First-principles data

Compound; Symmetry; Theory; Remark; Energy of formation [eV per atom]; expt.
rhombohedral FeCoO3; R-3; PBE+rVV10L; doubtful: it includes the strain energy of another functional's geometry; -1.18; -
GeSiO4; F-43m; r2SCAN meta-GGA; doubtful: it includes the strain energy of another functional's geometry; -2.31; -
epsilon-FeSi; -; MACE-MPA-0 (machine-learned potential); -; -0.51; formation enthalpy = -19.2 kcal/mol (298 K, listed as formation energy)
monoclinic ordered ZrS0.25Se1.75; Pm; r2SCAN+D3(BJ); -; -1.61; -
tetragonal Ag2CdSiSe4; I-4; PBE+D3(BJ); -; -0.30; -
hexagonal NbWSe4; P-6m2; DFT (PBEsol); doubtful: it includes the strain energy of another functional's geometry; -0.73; -
tetragonal Y2PtZn; P4/mmm; DFT (PBEsol); -; -0.78; -
hexagonal LuS; P63mc; revPBE; doubtful: it includes the strain energy of another functional's geometry; -1.25; LuS (Fm-3m): formation enthalpy = -2.159 eV/atom (powder, 298 K, Knudsen effusion mass spectrometry with Gibbs-Duhem integration)